First-principles data

PBEsol on HSE06 bands + SOC predicts that wurtzite MgTe (+3% equibiaxial strain in (0001)) has an isotropic average of the electron mobility at room temperature of 374.5 cm² V⁻¹ s⁻¹, a μ_n (∥ strain plane, avg., 300 K) of 383.1 cm² V⁻¹ s⁻¹, a mobility of electrons along the normal to the strained plane at room temperature of 357.1 cm² V⁻¹ s⁻¹, a hole mobility μ_h at room temperature (averaged over directions) of 52.56 cm² V⁻¹ s⁻¹, a μ_h (strain-plane average, 300 K) of 31.97 cm² V⁻¹ s⁻¹ and a hole mobility μ_⊥ at room temperature (perpendicular to the strain plane) of 93.73 cm² V⁻¹ s⁻¹. PBEsol on HSE06 bands + SOC gives GaAlP₂ in R3m an isotropic average of the electron mobility at room temperature of 319.1 cm² V⁻¹ s⁻¹, an electron mobility (⊥ c, 300 K) of 294.0 cm² V⁻¹ s⁻¹, a mobility of electrons parallel to the c axis at room temperature of 369.3 cm² V⁻¹ s⁻¹, a hole mobility μ_h at room temperature (averaged over directions) of 150.7 cm² V⁻¹ s⁻¹, a μ_h (⊥ c, 300 K) of 164.7 cm² V⁻¹ s⁻¹ and a hole mobility parallel to c at room temperature of 122.6 cm² V⁻¹ s⁻¹. PBEsol on HSE06 bands + SOC gives ZnSiN2 in R3m (at 5 GPa) an isotropic average of the electron mobility at room temperature of 314.9 cm² V⁻¹ s⁻¹, an electron mobility (⊥ c, 300 K) of 354.9 cm² V⁻¹ s⁻¹ and a mobility of electrons parallel to the c axis at room temperature of 235.0 cm² V⁻¹ s⁻¹. PBEsol on HSE06 bands + SOC gives Al₃P₂Sb in I4̄m2 (+2% equibiaxial strain in (001)) an isotropic average of the electron mobility at room temperature of 410.8 cm² V⁻¹ s⁻¹, a μ_n (∥ strain plane, avg., 300 K) of 564.0 cm² V⁻¹ s⁻¹, a mobility of electrons along the normal to the strained plane at room temperature of 104.4 cm² V⁻¹ s⁻¹, a hole mobility μ_h at room temperature (averaged over directions) of 451.2 cm² V⁻¹ s⁻¹, a μ_h (strain-plane average, 300 K) of 555.1 cm² V⁻¹ s⁻¹ and a hole mobility μ_⊥ at room temperature (perpendicular to the strain plane) of 243.4 cm² V⁻¹ s⁻¹. PBEsol on HSE06 bands + SOC predicts that GaAlAs₂ in P3m1 has an isotropic average of the electron mobility at room temperature of 3796 cm² V⁻¹ s⁻¹, an electron mobility (⊥ c, 300 K) of 4352 cm² V⁻¹ s⁻¹, a mobility of electrons parallel to the c axis at room temperature of 2684 cm² V⁻¹ s⁻¹, a μ_n (∥ strain plane, avg., 300 K) of 4352 cm² V⁻¹ s⁻¹, a mobility of electrons along the normal to the strained plane at room temperature of 2684 cm² V⁻¹ s⁻¹ and a hole mobility μ_h at room temperature (averaged over directions) of 413.7 cm² V⁻¹ s⁻¹. PBEsol on HSE06 bands + SOC predicts that CdAlSbS in R3m (remark: doubtful) has an isotropic average of the electron mobility at room temperature of 624.5 cm² V⁻¹ s⁻¹, an electron mobility (⊥ c, 300 K) of 556.8 cm² V⁻¹ s⁻¹, a mobility of electrons parallel to the c axis at room temperature of 760.0 cm² V⁻¹ s⁻¹, a hole mobility μ_h at room temperature (averaged over directions) of 233.1 cm² V⁻¹ s⁻¹, a μ_h (⊥ c, 300 K) of 327.6 cm² V⁻¹ s⁻¹ and a hole mobility parallel to c at room temperature of 44.15 cm² V⁻¹ s⁻¹. PBEsol on HSE06 bands + SOC gives SrTiN2 in P4/nmm (remark: doubtful: differences from other cells or methods may come from unequal k-meshes, smearings or other settings) an isotropic average of the electron mobility at room temperature of 153.8 cm² V⁻¹ s⁻¹, an electron mobility (⊥ c, 300 K) of 230.6 cm² V⁻¹ s⁻¹, a mobility of electrons parallel to the c axis at room temperature of 0.034 cm² V⁻¹ s⁻¹, a hole mobility μ_h at room temperature (averaged over directions) of 81.81 cm² V⁻¹ s⁻¹, a μ_h (⊥ c, 300 K) of 103.2 cm² V⁻¹ s⁻¹ and a hole mobility parallel to c at room temperature of 38.93 cm² V⁻¹ s⁻¹. PBEsol on HSE06 bands + SOC gives cubic GaSb (shear strain of +2.25% between the [110] and [001] directions) an isotropic average of the electron mobility at room temperature of 32990 cm² V⁻¹ s⁻¹ and a hole mobility μ_h at room temperature (averaged over directions) of 2235 cm² V⁻¹ s⁻¹. When unstrained GaSb (F-43m) is measured, the electron mobility is 5000 cm²/(V s) (295 K). When unstrained GaSb (cubic, F-43m) is measured, the hole mobility is 1400 cm²/(V s) (300 K). PBEsol on HSE06 bands + SOC gives ZrGeO₄ in Cmmm an isotropic average of the electron mobility at room temperature of 197.5 cm² V⁻¹ s⁻¹. PBEsol on HSE06 bands + SOC gives GaAlNP in Cc an isotropic average of the electron mobility at room temperature of 441.1 cm² V⁻¹ s⁻¹ and a hole mobility μ_h at room temperature (averaged over directions) of 32.45 cm² V⁻¹ s⁻¹. PBEsol on HSE06 bands + SOC gives ScInAl₂N₄ in P2/m (+2% equibiaxial strain in (001)) an isotropic average of the electron mobility at room temperature of 124.1 cm² V⁻¹ s⁻¹, a μ_n (∥ strain plane, avg., 300 K) of 124.6 cm² V⁻¹ s⁻¹, a mobility of electrons along the normal to the strained plane at room temperature of 123.1 cm² V⁻¹ s⁻¹, a hole mobility μ_h at room temperature (averaged over directions) of 70.69 cm² V⁻¹ s⁻¹, a μ_h (strain-plane average, 300 K) of 31.17 cm² V⁻¹ s⁻¹ and a hole mobility μ_⊥ at room temperature (perpendicular to the strain plane) of 149.7 cm² V⁻¹ s⁻¹. PBEsol on HSE06 bands + SOC gives wurtzite CdSe in P6₃mc (external pressure of 2 GPa) an isotropic average of the electron mobility at room temperature of 741.8 cm² V⁻¹ s⁻¹, an electron mobility (⊥ c, 300 K) of 745.2 cm² V⁻¹ s⁻¹, a mobility of electrons parallel to the c axis at room temperature of 734.9 cm² V⁻¹ s⁻¹, a hole mobility μ_h at room temperature (averaged over directions) of 44.23 cm² V⁻¹ s⁻¹, a μ_h (⊥ c, 300 K) of 48.19 cm² V⁻¹ s⁻¹ and a hole mobility parallel to c at room temperature of 36.32 cm² V⁻¹ s⁻¹. Experiment gives CdSe (P63mc) at ambient pressure an electron mobility of 650 cm²/(V s) (295 K), an electron mobility of 650 cm²/(V s) (298 K), a hole mobility of 50 cm²/(V s) (300 K) and a hole mobility of 40 cm²/(V s) (300 K, Hall mobility, Hall effect). Experiment gives CdSe (hexagonal (α), P63mc) at ambient pressure an electron mobility of 650 cm²/(V s). PBEsol on HSE06 bands + SOC gives SnGeO₄ in I4̄m2 an isotropic average of the electron mobility at room temperature of 253.8 cm² V⁻¹ s⁻¹, an electron mobility (⊥ c, 300 K) of 242.1 cm² V⁻¹ s⁻¹, a mobility of electrons parallel to the c axis at room temperature of 277.3 cm² V⁻¹ s⁻¹, a μ_n (∥ strain plane, avg., 300 K) of 242.1 cm² V⁻¹ s⁻¹ and a mobility of electrons along the normal to the strained plane at room temperature of 277.3 cm² V⁻¹ s⁻¹. PBEsol on HSE06 bands + SOC gives B3 BeTe (-0.75% axial strain in the [001] direction) an isotropic average of the electron mobility at room temperature of 416.6 cm² V⁻¹ s⁻¹, an electron mobility μ_e in the loading direction at room temperature of 153.6 cm² V⁻¹ s⁻¹, an average μ_e perpendicular to the stress direction at room temperature of 548.0 cm² V⁻¹ s⁻¹, a hole mobility μ_h at room temperature (averaged over directions) of 528.8 cm² V⁻¹ s⁻¹, a hole mobility parallel to the applied stress at room temperature of 550.4 cm² V⁻¹ s⁻¹ and a μ_p (⊥ stress, avg., 300 K) of 517.9 cm² V⁻¹ s⁻¹. Experiment gives unstrained BeTe (zincblende, F-43m) a hole mobility of 20 cm²/(V s) (298 K). PBEsol on HSE06 bands + SOC predicts that Zr₃N₄ in R3̄m (remark: doubtful: a label or description may not fit the structure that was computed) has an isotropic average of the electron mobility at room temperature of 41.84 cm² V⁻¹ s⁻¹. PBEsol on HSE06 bands + SOC gives wurtzite GaN in P63mc an isotropic average of the electron mobility at room temperature of 1749 cm² V⁻¹ s⁻¹, an electron mobility (⊥ c, 300 K) of 1802 cm² V⁻¹ s⁻¹, a mobility of electrons parallel to the c axis at room temperature of 1645 cm² V⁻¹ s⁻¹, a μ_n (∥ strain plane, avg., 300 K) of 1723 cm² V⁻¹ s⁻¹, a mobility of electrons along the normal to the strained plane at room temperature of 1802 cm² V⁻¹ s⁻¹ and a hole mobility μ_h at room temperature (averaged over directions) of 62.37 cm² V⁻¹ s⁻¹. In the lab, it shows an electron mobility of 1000 cm²/(V s) (bulk), an electron mobility of 900 cm²/(V s) (2H), an electron mobility of 1200 cm²/(V s) (wurtzite) and a hole mobility of 30 cm²/(V s) (wurtzite, 300 K).